DFT results

| compound | space group | case | theory | calculated band gap [eV] | experiment |
|---|---|---|---|---|---|
| Nb4InC2Te | P-6m2, #187 | - | DFT-HSE06 | 0.00 | - |
| V6B3C | Amm2, #38 | cell parameters taken from Mo6B3C | HSE12 | 0.00 | - |
| TiAlSi | P-62m, #189 | cell parameters taken from ScAlSi | DFT-HSE06 | 0.00 | - |
| Hf2SiPTe2 | P-4m2, #115 | - | HSE06+D3(BJ) | 0.00 | - |
| ThNF (thorium nitride fluoride) | R-3m, #166 | biaxially strained by +2.25% in the (0001) plane | DD-RSH-CAM | 4.25 | unstrained ThNF (R-3m): band gap = 3.0 eV (approximate experimental value) |
| CuAu2AsS4 | I-42m | on the lattice of CuAu2AsSe4 | r²SCAN+SOC | 0.00 | - |
| In4N2PAs | P-42m, #111 | - | HISS | 0.00 | - |
| ZnIn2GeO6 | R-3 | - | DFT (LDA) | 1.36 | - |
| wurtzite beryllium telluride | P6_3mc, #186 | biaxially strained by -0.75% in the (11-20) plane | DFT-HSE06 | 2.74 | unstrained BeTe (F-43m): band gap = 2.8 eV |
| BaLaAgS2Se | Cmcm | - | DFT-HSE06 | 2.51 | - |
| Ca2CuO3 (dicalcium cuprate) | Immm, #71 | biaxially strained by +1% in the (100) plane | DFT-HSE06 | 0.00 | unstrained Ca2CuO3 (Immm): band gap = 1.7 eV (electron spectroscopy) |
| Tl2ThSnS4 | P2/m, #10 | - | r²SCAN+SOC | 0.98 | - |
| K2NiF4-type barium orthostannate | - | ε = +4.5% along [100], all other strain components zero | DFT-HSE06 | 4.02 | - |
| PdPtSe2 | Pmmm | on the lattice of PdPtS2 | DFT-r2SCAN | 0.00 | - |
| Mg2CdO3 | P-3m1 | at 2 GPa | vdW-DF3-opt1 | 2.16 | - |
| KNa2BiBr6 | R3 | +1.6% biaxial strain in the (0001) plane | WC | 3.52 | - |